Simulation summary

Within DFT (LDA), trigonal Mn2PdSSe2 (P3m1, trigonal) is found to have a calculated electronic band gap of 0.00 eV.
rutile titanium dioxide (P4_2/mnm, tetragonal) (+3% uniaxial strain along [001], other dimensions held) was studied in revPBE, where its strain-induced change in total energy equals 13.07 meV per atom and its uniaxial normal stress (compression negative) equals 12.54 GPa.
Within PET-OMat-S (machine-learned potential), La2LuAlO6 (C2/m) (-3.6% uniaxial strain along [010]) is found to have an atomic volume of 12.7 Å³/atom.
cubic NbMoRuAu (F-43m, cubic) (at 2 GPa) was studied in DFT-PBE, where its DOS near EF (about ±0.2 eV) equals 1.604 states/eV per atom and its Fermi velocity averaged over the Fermi surface equals 2.381 10⁵ m/s.
orthorhombic Mg2ZnHgSTe3 (Pmm2, orthorhombic) (+1% biaxial strain in the (001) plane, other dimensions held) was studied in HSE06@PBE, where its calculated electronic band gap equals 1.31 eV.
Within DFT-r2SCAN, monoclinic ordered W0.4Mo0.6 (C2/m, monoclinic) (-0.75% uniaxial strain along [100]) is found to have a longest W bond length in the first coordination shell of 2.746 Å and a mean transverse normal strain of 0.213 %.
rhombohedral PbZnSeTe (R3m, rhombohedral) was studied in TPSS (remark: doubtful: it includes the strain energy of another functional's geometry), where its E_form equals -0.34 eV atom⁻¹.
Within r²SCAN+rVV10, triclinic ZrTi2SiO8 (P-1, triclinic) (remark: doubtful: it includes the strain energy of another functional's geometry) is found to have an E_form of -3.30 eV atom⁻¹.
rhombohedral ordered PbSe0.5Te0.5 (R3m, rhombohedral) was studied in r²SCAN+rVV10, where its atomic volume equals 40.2 Å³/atom.
Within PET-OMat-S (machine-learned potential), α-Ti (P63/mmc) is found to have an atomic volume of 17.3 Å³/atom. In the lab, it shows a volume of 17.66 Å³/atom (diffraction).
Within DFT-PBEsol, a sheet of In4TeSeS2 (-2% uniaxial strain in its plane, at right angles to a shortest lattice vector) (remark: doubtful) is found to have a hole effective mass (harmonic mean over directions) of 0.300 m₀.
Within PBE+D3(BJ), PdS2 (Pbca) is found to have a DOS near EF (about ±0.4 eV) of 0.224 states/eV per atom.